First-principles data

palladium nickel boride (PdNi₃B₂) [Fmm2], +2% uniaxial strain along [100]; SCAN; calculated energy band gap 0.00 eV
zincblende InN; PBEsol; volume 15.5 Å3/atom; vs observed: InN (P63mc): volume = 15.39 Å³/atom (diffraction)
Ta6VCrMn8 [I4/mmm]; r2SCAN; elastic stiffness c33 495.5 GPa; elastic stiffness c44 94.65 GPa; Poisson's ratio from the Hill-averaged bulk and shear moduli 0.291; longitudinal sound velocity vl (polycrystalline) 5.778 km s⁻¹; aggregate shear-wave velocity VS 3.135 km s⁻¹; θD^el 438.0 K
hafnium aluminum nitride (Hf₅Al₂N₃) [R-3m], +0.5% uniaxial strain along [11-20]; r2SCAN; lattice constant c 50.78 Å; crystal density 11.06 g/cm3; mean nearest-neighbour distance 2.378 Å; shortest Hf–neighbor distance in the first coordination shell 2.232 Å; longest center-to-vertex distance in the Hf coordination polyhedron 2.285 Å; mean strain normal to the load axis -0.113 %
KAlSiO4 [I-4], -1.5% biaxial strain in the (001) plane, other dimensions held; r2SCAN; electron band mass 0.51 m₀
cobalt indium manganese sulfide (Co₂In₃MnS₈) [R-3m]; SevenNet-l3i5 (machine-learned potential) (remark: without LO-TO splitting); highest optical phonon frequency at Γ 293 cm⁻¹
AsGa₃N₄ [Pmm2]; PET-OMat-S (machine-learned potential) (remark: without LO-TO splitting); highest optical phonon frequency at Γ 625 cm⁻¹
Sn3Ge2Si7 [Cm]; r2SCAN; E_f 0.11 eV/atom
gadolinium zinc germanide (GdZn₂Ge₂) [I4/mmm]; PET-OMat-S (machine-learned potential); lowest zone-center optical phonon frequency (negative if imaginary) 55.85 cm⁻¹
yttrium gallium hydride (YGaH₆) [Fm-3m]; r2SCAN; hole effective mass (harmonic mean over directions) 0.518 m₀; shear modulus (VRH average) 20.95 GPa; modulus of elasticity (Hill average) 54.67 GPa; elastic stiffness c11 110.7 GPa; elastic stiffness c12 14.75 GPa
CS₂ [Cmce], +1.5% biaxial strain in the (010) plane; r2SCAN; calculated energy band gap 3.62 eV
cesium lanthanum cadmium selenide (CsLaCdSe₃) [Cmcm]; PET-OMat-S (machine-learned potential); volume 35.5 Å3/atom
NbV3Se6Te2 [P3m1]; r²SCAN+D3(BJ); crystal density 6.086 g/cm3; mean nearest-neighbour distance 2.556 Å; unit-cell edge length a 3.435 Å; lattice constant c 26.02 Å; mean V-site bond distance (CN = 6) 2.566 Å
CaB₄O₇ [Cmcm], +3.6% biaxial strain in the (001) plane; HSE06+BSE; refractive index n at 589 nm with electron-hole interaction 1.789
C₃H₆N₂S [P2₁/c], at 1 GPa; rVV10 (remark: doubtful: the cells may differ in a second way, such as a distortion that only some of them made, so their differences needn't come from the stated change); lowest zone-center optical phonon frequency (negative if imaginary) -57.98 cm⁻¹
lanthanum iridium oxide (La₂IrO₅) [I4/m], -0.8% biaxial strain in the (100) plane; r2SCAN; volume 14.6 Å3/atom